DFT results

| Formula | Space group | Case | Method | Remark | Calculated VBM–CBM gap [eV] | observed |
|---|---|---|---|---|---|---|
| In$_{6}$P$_{3}$BiSb$_{2}$ | P3m1 | - | M06-SX | - | 0.0 | - |
| SrZrO3 | Cmcm | - | mBJ | - | 4.5 | - |
| tetragonal Al3BiTe2 | #139 | on the lattice of In3BiTe2 | LAK | - | 0.0 | - |
| Mo$_{3}$Nb$_{2}$Ta | P4/mmm | - | HSE06 | - | 0.0 | - |
| B-tantala | C2/c | - | r2SCAN0 | - | 5.7 | Ta2O5 (Amm2): band gap = 4.0 eV (powder, diffuse reflectance) |
| ZnPdRhHf | I$\bar{4}$m2 | - | OFR2 | - | 0.0 | - |
| Li$_{2}$CsAsO$_{4}$ | I$\bar{4}$2m | - | GGA-PBEsol | - | 3.4 | - |
| triiron aluminide (Fe$_{3}$Al) | Fm$\bar{3}$m | (111) plane strained biaxially by +2% | r²SCAN | - | 0.0 | unstrained Fe3Al (Fm-3m): band gap = 0 eV (metallic, no gap) |
| AlKSe$_{2}$ | I$\bar{4}$2d | at a pressure of 6 GPa | MN15 | - | 5.2 | - |
| AlGaCdSe$_{3}$Te | P1 | - | HSE06 | - | 2.5 | - |
| MnPd6In | Cmmm | - | GGA-PBEsol | - | 0.0 | - |
| Ag$_{2}$Au$_{5}$V | I4/mmm | - | HSEsol | - | 0.0 | - |
| C6H2B2Cl2Se4 | P-1 | at 2 GPa | HSE06+D3 | - | 3.7 | - |
| MgMnCoPt | F-43m | on the lattice of MgMnRhPt | r²SCAN | - | 0.0 | - |
| AgCoNi2 | Imm2 | - | GGA-PBEsol | - | 0.0 | - |
| GeCl$_{2}$Br$_{2}$ | C2/c | - | DD-RSH-CAM | - | 6.9 | - |
| GaAl$_{6}$ScAs$_{8}$ | P3m1 | - | HSE06 | - | 1.7 | - |
| BiTaNa$_{2}$O$_{6}$ | R3 | - | sX-LDA | - | 2.4 | - |
| InPd$_{4}$Ni | Cmmm | at a pressure of 3 GPa | GGA-PBEsol | - | 0.0 | - |
| Pb2Bi2Te5 | P-3m1 | - | HSE06 | - | 0.0 | - |
| hemusite (MoSnCu$_{6}$S$_{8}$) | - | - | SG4 | - | 0.6 | - |
| SnPb$_{2}$S$_{3}$ | Pmmn | (001) plane strained biaxially by +0.5% | sX-LDA | - | 0.9 | - |
| gamma-TiCu | P4/nmm | +2.25% shear strain between [001] and [100] | LDA | - | 0.0 | - |
| Cu$_{2}$Co$_{5}$Cr | I4/mmm | - | HSE06 | doubtful: the cell isn't fully relaxed | 0.0 | - |